compound; space group; case; theory; remark; result; observed
Al4P2AsSb; Amm2, no. 38; (001) biaxial strain, ε = -1.5%; PET-OMat-S+D3(BJ) (machine-learned potential); -; volume 22.6 Å^3/atom; -
bismuth tungstate; Aea2, no. 41; at 4 gigapascals; HSE06+BSE; -; "E_b^exc of the direct-exciton ground state 0.360 eV; refractive index n at 589 nm with electron-hole interaction 2.526"; -
Pb3Si2C3; Fmm2; -; WC; -; electronic DOS in a window of about ±0.2 eV centered on the Fermi energy 0.588 states/eV per atom; -
ordered HgS0.8Te0.2; I-4m2, no. 119; -; Stillinger-Weber (force field); without LO-TO splitting; highest phonon wavenumber at q = 0 (without LO–TO splitting) 345 cm⁻¹; -
Sc2Te; P4/nmm, no. 129; -; AM05; without LO-TO splitting; highest phonon wavenumber at q = 0 (without LO–TO splitting) 226 cm⁻¹; -
Sc6As3TeSe2; C2/m, no. 12; -; GGA-PBEsol; -; calculated bandgap energy 0.00 eV; -
Al3PSb2; I-4m2, no. 119; -; r²SCANh; -; calculated bandgap energy 1.63 eV; -
Mg2Zn3SSe4; R3m, no. 160; -; GGA-PBEsol; -; volume 23.1 Å^3/atom; -
Ra2Be4As3P; Amm2, no. 38; -; GGA-PBEsol; -; "polycrystalline transverse sound velocity 2.693 km/s; θ_D^el 329.4 K"; -
Ta3Ru4Cu; Pmmm; +4.5% uniaxial strain along [001]; WC; -; electronic DOS in a window of about ±0.2 eV centered on the Fermi energy 0.372 states/eV per atom; -
NaBi2TaO6; R3, no. 146; (10-10) biaxial strain, ε = +3%; r²SCAN; -; "c 15.09 Å; ρ 8.046 g/cm3; mean distance to the closest neighbouring atom 2.073 Å; min. O–1NN distance 1.904 Å; longest O–neighbour distance in the first coordination sphere 2.529 Å; ε_⊥ (normal to the (10-10) plane) -2.479 %"; -
LiVCoAl; F-43m; -1.2% biaxial strain in the (001) plane; B1WC; -; calculated bandgap energy 0.90 eV; -
TiNi2B2; I4/mmm, no. 139; -; r²SCAN; -; "ρ 6.623 g/cm3; mean distance to the closest neighbouring atom 2.022 Å; lattice parameter a 3.311 Å; c 8.549 Å; mean bond length between the Ti site and its 16 nearest neighbours 2.598 Å"; -
Cd3ZnO4; P-43m; +1% biaxial strain in the (110) plane, other dimensions held; HSE; -; "calculated minimum direct band gap 1.201 eV; strain-induced change in total energy 2.351 meV per atom; mean in-plane stress σ_∥ (positive = tensile) 2.442 GPa"; unstrained Cd3ZnO4 (alloy, Fm-3m): optical gap = 2.8 eV
CuPbAsO4; P-1, no. 2; -; DD-RSH-CAM; -; calculated minimum direct band gap 4.680 eV; -
SrAs3; C2/m; -; HSE; -; calculated bandgap energy 0.83 eV; -
Ba2CaTaSe6; C2/m, no. 12; -; HSE; -; formation enthalpy -1.52 eV/atom; -
KSnGaF6; P312; -; mBEEF; -; average electron effective mass 0.72 m₀; -
NaInSe2; I-42d; -; DSH; -; calculated bandgap energy 3.14 eV; -
Ti5Pt; Cmmm, no. 65; -; GGA-PBEsol; -; "ρ 7.545 g/cm3; mean distance to the closest neighbouring atom 2.705 Å; lattice parameter a 4.289 Å; b-axis lattice constant 13.48 Å; c 3.306 Å; average distance from the Ti site to the atoms in its nearest-neighbour shell 2.917 Å"; -
CaAgZnSi2; I-4m2, no. 119; (001) biaxial strain, ε = -1.5%; HSEsol; -; lowest optical phonon frequency at Γ (imaginary shown as negative) 104.8 cm⁻¹; -
BaSrHf2O6; Imm2; -; HSE; -; calculated minimum direct band gap 5.555 eV; -
Rb2AuCuSe2; C2/m; -1% uniaxial strain along [100]; r²SCAN; -; "strain-induced change in total energy 0.318 meV per atom; tension-positive uniaxial stress -0.296 GPa"; -
CoPtNi2; F222, no. 22; -; EAM (force field); -; volume 11.6 Å^3/atom; -
silver telluride; Cmcm, no. 63; -; GW (G₀W₀@r²SCAN); -; calculated minimum direct band gap 0.969 eV; -
Ga4N3As; P3m1, no. 156; -; r²SCAN; -; volume 13.8 Å^3/atom; -
Nb2IrPt5; I4/mmm, no. 139; -1% axial strain in the [100] direction; BEEF-vdW; -; "electronic DOS in a window of about ±0.2 eV centered on the Fermi energy 1.015 states/eV per atom; strain-induced change in total energy 1.541 meV per atom; tension-positive uniaxial stress -3.128 GPa"; -
Ti2Cd; I4/mmm, no. 139; -; LDA+SOC; doubtful: it includes the strain energy of another functional's geometry; formation enthalpy -0.09 eV/atom; -
LaIr2Ga2; I4/mmm, no. 139; -; r²SCAN+SOC; -; volume 18.8 Å^3/atom; -
VWIr2; Cmmm, no. 65; -; rMS-RPBEl; -; formation enthalpy -0.43 eV/atom; -
Sc2GaAlN4; I-4, no. 82; -; GGA-PBEsol; without LO-TO splitting; highest phonon wavenumber at q = 0 (without LO–TO splitting) 641 cm⁻¹; -
Y2Co2CSi2; C2/m, no. 12; at 1.5 gigapascals; r²SCAN; -; "lattice parameter a 10.49 Å; b-axis lattice constant 3.855 Å; c 6.761 Å; ρ 5.747 g/cm3; mean distance to the closest neighbouring atom 2.137 Å; average distance from the Co site to the atoms in its nearest-neighbour shell 1.759 Å"; -